First-principles data

HSE06 gives LiCuCl2 [P6_3/mmc] a calculated electronic band gap of 4.6 eV.
HSE06 predicts that Lu3O4Cl [Cmcm] has a calculated electronic band gap of 5.6 eV.
HSE06 predicts that RbVN2 [I-42d] has a calculated electronic band gap of 1.4 eV.
HSE06 gives YBiO2Br2 [P4mm] a calculated electronic band gap of 3.5 eV.
Experiment gives As2O3 (Fd-3m) a band gap of 4.0 eV (senarmontite type). r2SCAN+rVV10 gives arsenolite (As2O3) [Fd-3m] a calculated electronic band gap of 4.5 eV.
GW (G0W0 from r2SCAN) predicts that SrPb4Te5 [I4/mmm] (start: r²SCAN) has a calculated electronic band gap of 1.6 eV.
HSE06 gives KLiBe2H6 [C2] a calculated electronic band gap of 5.5 eV.
HSE06 predicts that Ga3IrSe3 [Pmn2_1] has a calculated electronic band gap of 1.4 eV.
evGW0 predicts that TaOCl2 [C2/m] has a calculated electronic band gap of 2.6 eV.
HSE06 gives CsBiBr6 [R-3] a calculated electronic band gap of 0.8 eV.
HSE06 predicts that NaLaTe2 [R-3m] has a calculated electronic band gap of 2.1 eV.
HSE06 predicts that Cs2Ta3I5Br4 [C2/m] has a calculated electronic band gap of 1.7 eV.
r2SCAN+rVV10 gives Zr2SnS6 [P-31m] a calculated electronic band gap of 0.7 eV.
In experiments on K2SiF6 (Fm-3m), the optical gap is 9.6 eV (powder, 7.3 K, exciton peak in synchrotron VUV luminescence excitation spectrum). DD-r2SCANH predicts that demartinite (K2SiF6) [P6_3mc] has a calculated electronic band gap of 14.1 eV.
an optimally tuned hybrid with spin-orbit coupling predicts that Ba7O2H7Cl3 [R3m] has a calculated electronic band gap of 2.1 eV.
DD-r2SCANH with spin-orbit coupling gives NaLa2(CO3)3F [P-6m2] a calculated electronic band gap of 8.2 eV.